Simulation summary

At the B3LYP level, monoclinic Cu2GeS3 (Cc, No. 9) (r2SCAN-optimized structure) shows a calculated energy gap of 1.45 eV. As measured, it has a band gap of 1.59 eV (exciton photoluminescence). At the PBE0 level, zinc-blende AlP (F-43m) (on the r2SCAN structure) shows a calculated smallest valence-to-conduction band separation at the same k-point of 4.83 eV. In the lab, it shows a smallest direct gap of 3.62 eV (experimental value from Madelung's handbook). According to optB86b-vdW, In3La (Pm-3m, No. 221) has a speed of sound for longitudinal waves of 3.54 km s⁻¹, a transverse sound speed cT of 1.97 km s⁻¹ and a Debye temperature (ΘD) of 219 K. Measurements on it find a Debye temperature of 170 K (AuCu3 type, calorimetric, specific heat). At the r2SCAN0 level, β-Bi2Mo2O9 (remark: of the electrons alone, at long wavelengths) shows an index of refraction of 2.10 and a refractive index anisotropy (Δn) of 0.0350. At the GGA-PBEsol level, AlCuTe2 (I-42d, No. 122) shows a volume of 26.9 Å3/atom. According to vdW-DF3-opt2, hauerite (MnS2) (Pa-3) has an elastic tensor component C33 of 362 GPa, an elastic tensor component C44 of 79.8 GPa and an elastic tensor component C66 of 79.8 GPa. According to RPBE, Heusler Co2SiTi has a total magnetic moment per atom of 0.50 μB per atom. In experiments on Co2SiTi (Fm-3m), the saturation moment per atom is 0.4725 μB (polycrystal, 2 K, SQUID-VSM saturation magnetization). At the GGA-PBE level, Na2O7Ti3 (P21/m, No. 11) shows a volume of 12.4 Å3/atom. Experiment gives it a volume of 12.16 Å³/atom (diffraction). According to r2SCAN+rVV10, AlSc2 (P63/mmc, No. 194) has a ΔHf of -0.38 eV atom⁻¹. At the HSE06+D3 level, delafossite CrO2Pd shows an elastic tensor component C33 of 612 GPa, an elastic tensor component C44 of 51.3 GPa and an elastic tensor component C66 of 86.8 GPa. According to MACE-MPA-0 (a learned potential that was trained on PBE), at its own relaxed structure and not DFT's, covellite CuS (P63/mmc) has a ΔHf of -0.19 eV atom⁻¹. Experiment gives it a formation enthalpy of -50.6 kJ/mol (covellite, 298 K). At the r²SCAN level, jeppeite (K2O13Ti6) shows a ΔHf of -3.19 eV atom⁻¹. At the B3LYP level, CsCl-type InPd shows a ΔHf of -0.57 eV atom⁻¹. In the lab, it shows a formation enthalpy of -122.8 kJ/mol (powder, 320 K, liquid-tin solution calorimetry). According to evGW0, In2Na2S6Si (Cc, No. 9) (r2SCAN-optimized structure) has a calculated energy gap of 4.39 eV. Experiment gives it a band gap of 3.27 eV (monoclinic). At the HSE06, corrected for spin-orbit coupling level, foordite (Nb2O6Sn) shows a ΔHf of -2.43 eV atom⁻¹. According to r²SCAN, Mg4Nb2O9 (P-3c1) (on the r2SCAN+D4 structure) has a clamped-ion dielectric permittivity ε(∞) of 3.80. At the BEEF-vdW level, perovskite GdMnO3 shows a total magnetic moment per atom of 0.60 μB per atom. According to vdW-DF-cx, rutile-type F2Ni has a calculated smallest valence-to-conduction band separation at the same k-point of 1.22 eV. In the lab, it shows a band gap of 9.0 eV. At the LAK level, monoclinic MoO2 (P21/c, No. 14) shows a volume of 11.4 Å3/atom. Measurements on it find a volume of 10.83 Å³/atom (diffraction). According to RPBE, xenotime O4PTb has a ΔHf of -2.83 eV atom⁻¹. Experiment gives it a formation enthalpy of -1969 kJ/mol, or -3.401 eV/atom (powder, 298.15 K, oxide-melt solution calorimetry). At the r2SCAN, corrected for spin-orbit coupling level, BiO12P3Pb3 (Cc, No. 9) shows a ΔHf of -1.99 eV atom⁻¹. According to r2SCAN0, fluorite CeO2 (remark: without LO-TO splitting) has a top zone-centre optical mode of 462 cm-1. In experiments on it, the highest zone-centre phonon is 465 cm⁻¹ (fluorite). According to HLE17, BiCdClO2 (P21/m, No. 11) (geometry from r2SCAN plus rVV10 nonlocal correlation) has a calculated energy gap of 3.89 eV. According to HSE06+D3, K2Mo2O7 (P-1, No. 2) has a volume of 15.5 Å3/atom. Measurements on it find a volume of 15.79 Å³/atom (diffraction). At the r2SCAN+rVV10 level, γ-CuI (F-43m, No. 216) shows a calculated smallest valence-to-conduction band separation at the same k-point of 1.67 eV. Experimentally, it has a band gap of 3.0 eV (approximate). According to r2SCAN+D4, double perovskite Ba2NiO6W has an a of 8.052 Å. In experiments on it, a = 8.06 Å (powder, diffraction). At the HSE level, corundum-type O3V2 (R-3c, No. 167) shows a ΔHf of -2.77 eV atom⁻¹. Experiment gives O3V2 (R-3c) a formation enthalpy of -1219.6 kJ/mol (rhombohedral, 298 K). According to HSE06+D3, scheelite-type BaMoO4 (I41/a) (remark: of the electrons alone, at long wavelengths) has an index of refraction of 1.81 and a refractive index anisotropy (Δn) of 0.00741. According to PBE+D3, pyrite-type MnTe2 (remark: D3 may have made this false) has a calculated energy gap of 0.00 eV. According to r2SCAN+rVV10, InTe (Fm-3m, No. 225) has an a of 6.190 Å. In the lab, it shows a = 6.154 Å. At the revPBE+D3 level, FePS3 (C2/m, No. 12) (remark: D3 may have made this false) shows a maximum phonon frequency at Γ with the non-analytical term correction of 575 cm-1. According to r²SCAN, tetragonal F2HK has a volume of 13.2 Å3/atom. Experiment gives it a volume of 13.68 Å³/atom (diffraction).